First-principles data

formula & symmetry & method & volume per atom [Å³/atom] & lab value \\
\hline
Y-Rh-Ga compound YRh₂Ga₅ & Immm & r2SCAN & 17.3 & - \\
Ta6W5Cr & Immm & r2SCAN & 16.6 & - \\
Ba-Ag-Au compound Ba₃Ag₂Au₄ & C2/m & r2SCAN & 28.7 & - \\
CaO₈P₂Pd & P3̄ & r2SCAN & 11.4 & - \\
thallium tungsten fluoride TlWF₆ & P1̄ & r2SCAN+U & 16.1 & - \\
Ge₃LaRh₆Si & P6̄m2 & r2SCAN & 15.5 & - \\
Ra3Ge2B6O16 & P-1 & r2SCAN & 12.4 & - \\
Ca-Ni-Zn compound Ca₂NiZn₂ & C2/m & r2SCAN & 21.6 & - \\
strontium gold germanide SrAu₄Ge₂ & C2/m & r2SCAN & 21.5 & - \\
CsCuAl2Br8 & P-3 & r2SCAN+rVV10 & 29.9 & - \\
strontium scandium selenide SrSc₂Se₄ & Cmcm & r2SCAN+rVV10 & 24.5 & - \\
barium zinc gallium phosphide BaZn₂GaP & I4mm & r2SCAN & 20.9 & - \\
Sc-Sn compound Sc₄Sn & Imma & r2SCAN & 23.1 & - \\
barium strontium antimonide Ba₂Sr₂Sb₃ & C2/m & r2SCAN+rVV10 & 40.5 & - \\
tantalum niobium oxide TaNbO₄ & Cmmm & r2SCAN & 11.8 & - \\
VFe3As4 & Pm & r2SCAN & 14.7 & - \\
Sc2Zn4Al3 & Cmce & r2SCAN & 16.8 & - \\
Hf-Zr-In compound HfZr₅In₆ & Immm & r2SCAN & 21.8 & - \\
potassium thallium silver chloride K₃Tl₄AgCl₈ & R3̄m & r2SCAN+rVV10 & 29.7 & - \\
Ba-Sr-Au compound BaSr₅Au₃ & P2/m & r2SCAN & 42.9 & - \\
TlCrMo2O8 & P-3m1 & r2SCAN+U & 17.0 & - \\
GaGeIr₂Mn₂Ti₂ & P4̄m2 & r2SCAN & 14.4 & - \\
NaLiIrF6 & P-31c & r2SCAN & 12.6 & - \\
Ti2Pt2SnGe & Pm & r2SCAN & 18.6 & - \\
IrIn4S2 & C2/m & r2SCAN+rVV10 & 23.7 & - \\
CsH2Te & Cmcm & r2SCAN+rVV10 & 26.9 & - \\
bismuth osmium oxide Bi₃OsO₈ & P1̄ & r2SCAN & 13.7 & - \\
Ag-Au-Zn compound Ag₆AuZn₅ & Immm & r2SCAN & 15.8 & - \\
terbium nickel boride TbNi₂B₂ & C2/c & r2SCAN & 12.0 & volume 12.12 Å³/atom (diffraction) \\
Ce3Ir2Cu2Si4 & Immm & r2SCAN & 18.6 & - \\
Ca2Au4In3 & Cmce & r2SCAN & 22.6 & - \\
K2ZrSi3O9·H2O & P212121 & r2SCAN & 13.7 & - \\